Calculated properties

GeSiCSn (space group Pmn2$_{1}$), +1% strain applied along the [001] axis by DFT-LDA (remark: doubtful: the gap is so narrow that the bands may be crossed or inverted) -> theoretical E$_{g}$^dir 0.215 eV
SnMgN$_{2}$ (space group P$\bar{6}$m2) by MS2 (remark: doubtful) -> DOS within ~0.2 eV of E$_{F}$ 0.036 states/eV per atom
Ni$_{2}$CuO$_{4}$ (space group Fd$\bar{3}$m), under biaxial strain of +1.6% in the (001) plane by GGA-PBEsol (remark: doubtful) -> strain perpendicular to the (001) plane -2.453 %
WHfIr2O8 (space group Pmmm) by MACE-MPA-0 (machine-learned potential) -> wavenumber of the lowest-lying optical phonon at the Brillouin zone centre (negative if imaginary) 55.88 cm⁻¹
Nb2MoGe2Si4 (space group Cm) by AM05 (remark: doubtful: it includes the strain energy of another functional's geometry) -> heat of formation -0.5 eV/atom
Ga3PAs2 (space group P3m1), at 4 GPa by GGA-PBE -> ΔV/V$_{0}$ -5.228 %
HgCdSSe (space group R3m), -1.5% strain along [0001], no Poisson relaxation by Stillinger-Weber (force field) -> E(ε) − E(0) 1.897 meV per atom, σ (uniaxial, tension positive) -1.546 GPa
Al$_{4}$TiLa (space group P6/mmm) by PET-MAD-S 1.6 (machine-learned potential) -> wavenumber of the lowest-lying optical phonon at the Brillouin zone centre (negative if imaginary) 103.5 cm⁻¹
ZnO, sheet by DFT-LDA -> wavenumber of the lowest-lying optical phonon at the Brillouin zone centre (negative if imaginary) 110.3 cm⁻¹
NiCo$_{11}$Mo$_{2}$Ta$_{2}$ (space group Amm2) by GGA-PBEsol -> lattice parameter a 8.138 Å, lattice parameter b 5.080 Å, unit-cell edge length c 8.761 Å, D$_{calc}$ 11.56 g cm⁻³, average nearest-neighbor distance 2.454 Å, minimum distance from Ta to its nearest neighbors 2.525 Å
NbCrS$_{4}$ (space group P$\bar{6}$m2), external pressure of 8 GPa by DFT-LDA (remark: doubtful) -> wavenumber of the lowest-lying optical phonon at the Brillouin zone centre (negative if imaginary) 50.85 cm⁻¹
ZnPtIn (space group Imma), +2.4% strain along [001], no Poisson relaxation by GGA-PBEsol -> DOS within ~0.2 eV of E$_{F}$ 0.329 states/eV per atom, E(ε) − E(0) 5.360 meV per atom, σ (uniaxial, tension positive) 4.292 GPa
Si$_{3}$GeC$_{2}$ (space group Cc), under biaxial strain of -1.2% in the (001) plane by r²SCAN -> E(ε) − E(0) 5.254 meV per atom, average in-plane stress (tensile positive) -5.324 GPa
LiCl (space group I4/mmm) by rev-vdW-DF2 (remark: doubtful) -> direction-averaged hole mass m$_{h}$ (harmonic mean) 1.167 m_e
MgInAlO4 (space group Imma), -2% uniaxial strain along [001] by HSE06@PBE -> theoretical band-gap energy 4.3 eV
SnO, ultrathin sheet, uniaxially strained by +1% along a shortest lattice vector, transverse dimensions unchanged by WC -> VBM depth below vacuum 5.3 eV
Nb$_{2}$ZrPb$_{3}$O$_{9}$ (space group P4/mmm) by GGA-PBEsol -> DOS within ~0.4 eV of E$_{F}$ 0.298 states/eV per atom
W$_{2}$SSe$_{3}$ (space group P3m1), under biaxial strain of -0.75% in the (0001) plane by GFN1-xTB (tight binding) -> E(ε) − E(0) 1.363 meV per atom, average in-plane stress (tensile positive) -1.627 GPa
InSbSeTe$_{2}$, ultrathin sheet by GGA-PBE (remark: doubtful) -> electron affinity χ 4.8 eV
PtZrSe$_{4}$ (space group P$\bar{3}$m1) by PBE+D3(BJ) -> D$_{calc}$ 7.497 g cm⁻³, average nearest-neighbor distance 2.602 Å, lattice parameter a 3.729 Å, unit-cell edge length c 11.07 Å, mean distance d$_{avg}$ of the 6 nearest atoms from the Zr site 2.689 Å
Ti$_{6}$CN$_{5}$ (space group P2/m), under biaxial strain of +0.8% in the (001) plane by GGA-PBEsol -> largest N–ligand distance in the first coordination shell 2.139 Å, strain perpendicular to the (001) plane -0.507 %
ZrPbO$_{3}$ (space group Amm2) by GGA-PBE -> theoretical E$_{g}$^dir 2.902 eV
InRuLa$_{2}$O$_{6}$ (space group I4/m) by GGA-PBEsol -> mean atomic volume 13 Å³ per atom
AlLaO$_{3}$ (space group Imma) by HSE06@PBE -> theoretical band-gap energy 5.5 eV; vs measured: AlLaO3 (R-3c): band gap = 5.6 eV (single crystal, optical measurement)